First-principles data

When Nb2WCN2 (Cm, no. 8) is calculated with vdW-DF-cx (remark: doubtful: it includes the strain energy of another functional's geometry), the formation energy is -1.08 eV/atom. When Fe5Co4Pd (P4/mmm, no. 123) is calculated with MACE-MPA-0 (machine-learned potential), the formation energy is -0.03 eV/atom. When Rb2SnBr4Cl2 (I4/mmm) is calculated with DFT-LDA, the formation energy is -1.58 eV/atom. When PbSi7C4Ge4 (P3m1, no. 156) is calculated with PET-OMAD-S (machine-learned potential), the formation energy is 0.24 eV/atom. We ran DFT-LDA on Ca3Au8 (Im-3m, no. 229) (remark: doubtful: it includes the strain energy of another functional's geometry) and found that its formation energy is -0.49 eV/atom. We ran revPBE on TaHfSi2 (Pmmn) (remark: doubtful: it includes the strain energy of another functional's geometry) and found that its formation energy is -0.33 eV/atom. When In2AlP2Sb (P3m1) is calculated with DFT (PBEsol), the formation energy is -0.15 eV/atom. When Sc5Sn3 (P63/mcm) is calculated with DFT (PBEsol), the formation energy is -0.76 eV/atom. When In2Ga5N7 (I-4m2, no. 119) is calculated with DFT-LDA (remark: doubtful: it includes the strain energy of another functional's geometry), the formation energy is -0.73 eV/atom. We ran DFT (PBEsol) on In2GaAl2Sb5 (Cm, no. 8) and found that its formation energy is -0.09 eV/atom. We ran DFT (PBE) on AgIn2 (I4/mcm, no. 140) and found that its formation energy is 0.06 eV/atom. We ran r2SCAN meta-GGA on NiMo (Pm-3m, no. 221) and found that its formation energy is 0.34 eV/atom. When GaAlBAs3 (Cm, no. 8) is calculated with DFT-LDA, the formation energy is -0.04 eV/atom. When WS3 (P6/mmm) is calculated with revPBE (remark: doubtful: it includes the strain energy of another functional's geometry), the formation energy is -0.03 eV/atom. When Y3Ti2AlO9 (P-3m1, no. 164) is calculated with DFT (PBE), the formation energy is -3.03 eV/atom. When Hf3Nb3C4 (P3m1, no. 156) is calculated with DFT-LDA (remark: doubtful: it includes the strain energy of another functional's geometry), the formation energy is -0.61 eV/atom. When NiBi2PbO6 (R3, no. 146) is calculated with r2SCAN meta-GGA (remark: doubtful: it includes the strain energy of another functional's geometry), the formation energy is -1.19 eV/atom. We ran DFT (PBEsol) on MnRu2CoGe2 (P3m1, no. 156) and found that its formation energy is -0.23 eV/atom. We ran DFT (PBE) on Ca2HfO4 (Pbam, no. 55) and found that its formation energy is -3.28 eV/atom. We ran vdW-DF on ordered Hf0.5Ti0.5O2 (R-3m, no. 166) (remark: doubtful: it includes the strain energy of another functional's geometry) and found that its formation energy is -3.28 eV/atom. Experiment gives Hf0.5Ti0.5O2 (orthorhombic alpha-PbO2 type, disordered, Pbcn) a formation enthalpy of -3.513 eV/atom (powder, 298 K, oxide-melt solution calorimetry with tabulated oxide enthalpies). When AuGaSSe (Cm, no. 8) is calculated with PBE+D3(BJ), the formation energy is -0.12 eV/atom. We ran DFT (PBEsol) on Al4PN3 (P-43m) and found that its formation energy is -1.00 eV/atom. We ran DFT (PBE) on VHf3S4Se4 (P-3m1, no. 164) (remark: doubtful: it includes the strain energy of another functional's geometry) and found that its formation energy is -1.32 eV/atom. When Cs2Pb2Cl3Br3 (P-4m2) is calculated with DFT (PBE), the formation energy is -1.46 eV/atom.